First-principles data

GdPd₃ (space group Pm-3m, #221) by r²SCAN → lattice parameter along the a axis 4.116 Å [lab value: a = 4.085 Å (304 K, X-ray diffraction)]
C15b ZrNi₅ by r2SCAN+D4 → Zr spin moment 0.11 Bohr magnetons, Ni spin moment 0.69 Bohr magnetons
C15 HfMo₂ by r2SCAN+D3 → atomic volume 17.7 Å^3/atom [lab value: volume = 17.93 Å³/atom (diffraction)]
Pb2MnO4 (space group P-421c) by r2SCAN+D4 → lattice parameter along the a axis 12.820 Å, cell length c 5.115 Å [lab value: a = 12.773, c = 5.142 Å (diffraction)]
Nb₂CAs MAX phase (space group P6₃/mmc, #194) by OFR2 (remark: without LO-TO splitting) → ω_max(Γ) 605 cm-1
CaMn₂O₄ (space group Pbcm, #57) by PBE → E_form -2.10 eV/atom
Cu2CdSiS4 (space group Pmn21) by revPBE → lattice parameter along the a axis 7.735 Å, cell parameter along the b axis 6.570 Å, cell length c 6.339 Å [lab value: a = 7.6, b = 6.48, c = 6.25 Å (diffraction, on the paper's own axes)]
RuO₂ (space group P4₂/mnm, #136) by r²SCAN → E_form -1.21 eV/atom [lab value: formation enthalpy = -305.1 kJ/mol (298 K, Kubaschewski thermochemical tables)]
GdRh (space group Pm-3m, #221) by r2SCAN+D4 → net spin moment 3.48 μB/atom [lab value: GdRh (phase not stated): saturation moment per atom = 3.3 μB (4.2 K)]
geikielite (MgTiO₃) (space group R-3, #148) by r2SCAN0 → theoretical E_g (direct) 6.52 eV [lab value: band gap = 3.7 eV (geikielite)]
orthorhombic PrScO₃ by r2SCAN0 (remark: 4f levels left out) → theoretical bandgap 7.26 eV [lab value: band gap = 4.74 eV]
Mn₃Al₂Si₃O₁₂ (space group Ia-3d, #230) by r²SCAN → lattice parameter along the a axis 11.609 Å [lab value: a = 11.608 Å (156 K, diffraction)]